LiRbTeCl6 (space group P312), neutral point defect Cu(i), 27-atom cell by DFT (r2SCAN) (remark: doubtful: the cell, or its vacuum, may be too small for this result) -> maximum atomic displacement in the host lattice 0.871 angstrom
Ti-Nb-Mo-Al compound TiNbMo2Al12 (space group I4/mmm) by hybrid DFT (HSE06) -> density of states N(E) averaged over approximately E_F ± 0.4 eV 0.249 states/eV per atom
platinum sulfide PtS2 (space group R-3m) by rev-vdW-DF2 -> atomic volume 19 Å³ per atom [measured: PtS2 (P-3m1): volume 18.26 Å³/atom (diffraction)]
MnPt3O8, Cr substituting for Pt in a sheet, 1 in 9 by hybrid DFT (HSE06) (remark: doubtful) -> computed largest E_g near the Fermi energy 1.499 eV
Sc2HfO5 (space group Cmcm) by PBEsol+U -> computed E_gap 4.6 eV
ZrHfS2Se2 (space group P2_1/m), free-standing 2D crystal, 2 layers by HSE06+D3 -> E_vac − E_VBM 6.5 eV
lead iron hafnium oxide PbFe2HfO6 (space group Pmn2_1), (010)-oriented surface, 11.1 Å film by r2SCAN+rVV10 (remark: not the ground state) -> surface energy γ 0.9 J m⁻²
TiPtSTe3 (space group P3m1), neutral Pt-on-Ti antisite, 24-atom cell, from the pure elements by rVV10 -> E_form 2.1 eV